Calculated properties

According to GGA-PBEsol, zinc-blende ZnS [F-43m] ((001)-plane biaxial strain: +2%) has a transverse speed of sound in a polycrystal of 2.871 km/s and an elastic Debye temperature of 355.2 K. Experiment gives unstrained ZnS (F-43m) a transverse speed of sound of 2.78 km/s (from the shear modulus and density). Experiment gives unstrained ZnS (cubic, F-43m) a Debye temperature of 315 K (300 K). At the GGA-PBEsol level, Sn3PbTe4 [Pm-3m] shows a transverse speed of sound in a polycrystal of 2.066 km/s and an elastic Debye temperature of 216.0 K. At the EAM (force field) level, MgAl7 [P-6m2] shows a transverse speed of sound in a polycrystal of 2.551 km/s and an elastic Debye temperature of 331.8 K.